BaMg2Se3 (Immm) by PET-OMat-S (machine-learned potential) => volume 27 Å³/atom
nickel disulphide (NiS2) (P-3m1) by rVV10 => density of states within about 0.2 eV of the Fermi level 0.458 states/eV per atom, mean Fermi velocity 3.798 10⁵ m/s
Sc8Zr2ZnHg (I4/mmm) by r2SCAN => lowest optical phonon at the zone centre (negative if imaginary) 60.21 cm⁻¹
NbW (Pmm2) by r2SCAN => density of states within about 0.2 eV of the Fermi level 0.866 states/eV per atom
Mn2CoSi (F-43m), at the lattice parameters of Mn2RuSi by HISS => density of states within about 0.2 eV of the Fermi level 0.497 states/eV per atom, spin polarisation near the Fermi level -52.94 %, largest spin moment on one atom 4.093 μB
CaCoGeSi2 (I4mm) by PBEsol => energy of formation -0.5 eV/atom
RuTiAl (I4mm) by rev-vdW-DF2 => volume 15 Å³/atom
PtS (P42/m), +0.75% biaxial strain in the (001) plane by LDA => volume 17 Å³/atom; vs lab value: unstrained PtS (P42/mmc): volume = 18.36 Å³/atom (diffraction)
InCdBiCl6 (P312) by rev-vdW-DF2 => volume 32 Å³/atom
Na3LiSr2O4 (Cm), +2% biaxial strain in the (100) plane by r2SCAN (remark: without LO-TO splitting) => top optical phonon 460 cm-1
MgZnGeO4 (Imma) by PBEsol (remark: without LO-TO splitting) => top optical phonon 686 cm-1
MgCu2GeO4 (I-4) by MACE-MPA-0 (machine-learned potential) => volume 12 Å³/atom
PdGeS3 (C2/m) by LDA (remark: doubtful: it includes the strain energy of another functional's geometry) => energy of formation -0.4 eV/atom
RbAgSe (P4/nmm) by r2SCAN (remark: without LO-TO splitting) => top optical phonon 133 cm-1
antimonselite (antimony(III) selenide), ε_biax = -2% in the (100) plane by r²SCAN+D3(BJ) => volume 27 Å³/atom; vs lab value: unstrained Sb2Se3 (Pnma): volume = 26.92 Å³/atom (diffraction)
L12 FePt3, ε_biax = +0.8% in the (001) plane by r2SCAN (remark: not the ground state) => lowest optical phonon at the zone centre (negative if imaginary) 100.9 cm⁻¹